First-principles data

Formula	Symmetry	Functional	Remark	Result	measured
AsOCl₃	Cmc2₁	rev-vdW-DF2	-	formation energy -0.7 eV per atom	-
SrNi₅Ga₃	Cmcm	DFT (r2SCAN)	-	density 7.19 g/cm³; energy above competing phases 41 meV/atom; cohesive energy 4.06 eV/atom; states at Fermi level 0.46 per eV per atom	-
NbMo₂CoB₃	Cmcm	DFT (r2SCAN)	-	formation energy -0.6 eV per atom	-
Na₃FeO₂	Fmmm	DFT (r2SCAN)	-	largest atomic moment 2.60 μB; magnetisation 0.00 T; lead of parallel spins over the best other order -28 meV per magnetic atom	-
Rb3Ag3P2	R-3m	DFT (r2SCAN)	-	density 4.64 g/cm³; energy above competing phases -51 meV/atom; cohesive energy 2.60 eV/atom	-
NaRaAs	P6̄2m	r2SCAN+rVV10	-	energy given off on taking up O2 7.05 eV per molecule; mass that the first step takes up as O2 1.2 %	-
Ba₃Tm₂S₆	R3̄c	hybrid DFT (HSE06)	4f moments left out	magnetic moment 0.0 μB per atom	-
CsTlTe₂	I4̄m2	r2SCAN+rVV10	-	magnetic moment 0.0 μB per atom	-
Ca₃LaSbTe₃	Pmma	DD-RSH-CAM with spin-orbit coupling	-	computed excess of the least direct gap over the band gap by DD-RSH-CAM 0.00 eV	-
MnPCl₈	I4̄	DFT (PBE)	-	largest atomic moment 3.31 μB; magnetisation 0.11 T; lead of parallel spins over the best other order 0.0 meV per magnetic atom	-
La₃Ga₄Cl	I4/mcm	DFT (PBE)	-	volume 24 Å³ per atom	volume 23.85 Å³/atom (293 K, diffraction)
LiIn2AlS5	P21	DFT (PBE)	-	magnetic moment 0.0 μB per atom	-